Calculated properties

Calculations on ordered Sn0.25Ge0.75S (C2/m, monoclinic) with r2SCAN+rVV10 yield a calculated E_g of 0.00 eV. Measurements on Sn0.25Ge0.75S (Pnma) find a band gap of 1.4 eV (nanostructure, diffuse reflectance). With GW (G₀W₀@PBEsol), we obtain for zinc-blende AlP (F-43m) a calculated E_g of 2.32 eV. Measurements on it find a band gap of 2.42 eV (298 K). With PBE0+D3(BJ)-ATM, we obtain for ordered Hf0.5Zr0.5O2 (P-4m2, tetragonal) a calculated E_g of 6.68 eV. Calculations on Ge (under 1.5 GPa pressure) with DFT (LDA) yield a calculated E_g of 0.17 eV.